Computed values

We ran PBE+U on EuRh4B in P6/mmm and found that its maximum spin magnetic moment on a single atom is 6.640 μB. We ran DFT (PBEsol) on GeFe2O4 in Fd-3m (spins alternating (001) planes) and found that its maximum spin magnetic moment on a single atom is 3.512 μB and its ΔE relative to the FM-initialized calculation is 162.2 meV per Fe atom. As measured, GeFe2O4 (Fd-3m) has an ordered moment of 3 μB (for Fe, give or take 0.1, in a non-coplanar order with six propagation vectors, by neutron diffraction, on a single crystal). When monoclinic AsCoO6V in Cc, No. 9 is calculated with DFT (PBEsol), the maximum spin magnetic moment on a single atom is 2.394 μB. When Sr2GeMnO6 in P-3m1 is calculated with DFT (PBE) (remark: not the ground state), the maximum spin magnetic moment on a single atom is 2.689 μB. When monoclinic Cr2Fe5Li5O12 in C2, No. 5 is calculated with r2SCAN meta-GGA, the maximum spin magnetic moment on a single atom is 4.090 μB. We ran DFT (PBE) on hexagonal Co3La2Ni9P7 in P-6, No. 174 and found that its maximum spin magnetic moment on a single atom is 0.000 μB. When trigonal S4SnV in P-3m1, No. 164 is calculated with PBE+D3(BJ), the maximum spin magnetic moment on a single atom is 1.112 μB. We ran DFT (PBEsol) on Mn2SeTe in P-4m2 (on the lattice of Cd2SeTe) and found that its maximum spin magnetic moment on a single atom is 4.394 μB. We ran HSEsol on GdLuO3 in P3m1 and found that its maximum spin magnetic moment on a single atom is 6.848 μB. When orthorhombic Cs2MnTe2 in Ibam, No. 72 (-4.5% [010] uniaxial strain, lateral dimensions fixed) is calculated with DFT (PBEsol), the maximum spin magnetic moment on a single atom is 4.060 μB, the total energy per atom referenced to zero strain is 10.37 meV/atom and the uniaxial normal stress (compression negative) is -1.744 GPa. When tetragonal BiCoPb3 in P4_2/mnm, No. 136 is calculated with DFT (PBE), the maximum spin magnetic moment on a single atom is 1.060 μB. We ran DFT (PBE) on tetragonal Ba4Ca3Mg13Ni4 in P4/m, No. 83 and found that its maximum spin magnetic moment on a single atom is 0.000 μB. We ran r2SCAN meta-GGA on orthorhombic CrO3Zr in Pnma, No. 62 (remark: not the ground state) and found that its maximum spin magnetic moment on a single atom is 3.677 μB. We ran PBEsol+U on orthorhombic MnRb2Te2 in Ibam, No. 72 (ε_biax = -1.5% in the (001) plane) and found that its maximum spin magnetic moment on a single atom is 4.497 μB. When cubic CuS4V2 in Fd-3m, No. 227 (external pressure of 6 GPa) is calculated with HSEsol, the maximum spin magnetic moment on a single atom is 1.529 μB. We ran PBE0 on orthorhombic CaFeOS in Cmc2_1, No. 36 (external pressure of 8 GPa) and found that its maximum spin magnetic moment on a single atom is 3.354 μB. We ran DFT (PBEsol) on tetragonal Al8Fe4Zr in I4/mmm, No. 139 (alternating spin-up and spin-down (101) planes) and found that its maximum spin magnetic moment on a single atom is 0.000 μB and its ΔE relative to the FM-initialized calculation is 165.5 meV per Fe atom. When orthorhombic ordered Rb0.5K0.5FeF4 in Pmmn, No. 59 is calculated with r2SCAN meta-GGA, the maximum spin magnetic moment on a single atom is 4.250 μB. When La2FeScO6 in P4/mmm (on the lattice of La2FeAlO6) is calculated with HSEsol, the maximum spin magnetic moment on a single atom is 1.714 μB. We ran PBEsol+U on cubic ordered Mg0.5Cd0.5Cr2Se4 in F-43m, No. 216 (ferromagnetic order) and found that its maximum spin magnetic moment on a single atom is 3.186 μB. When rhombohedral Cr2Se3 in R-3, No. 148 is calculated with HSE06 hybrid DFT, the maximum spin magnetic moment on a single atom is 3.055 μB. In the lab, it shows an ordered moment of 2.6 μB (for Cr, 6.5 K, quoted from the magnetic structure study of Adachi et al.). We ran HSE03 on orthorhombic AsBrV in Cmmm, No. 65 (external pressure of 1 GPa) and found that its maximum spin magnetic moment on a single atom is 2.099 μB. We ran PBE+U on monoclinic Fe4O12V3Y in C2/m, No. 12 and found that its maximum spin magnetic moment on a single atom is 4.270 μB. We ran PBE+U on rhombohedral Ni2O6Sr3 in R-3c, No. 167 and found that its maximum spin magnetic moment on a single atom is 1.770 μB.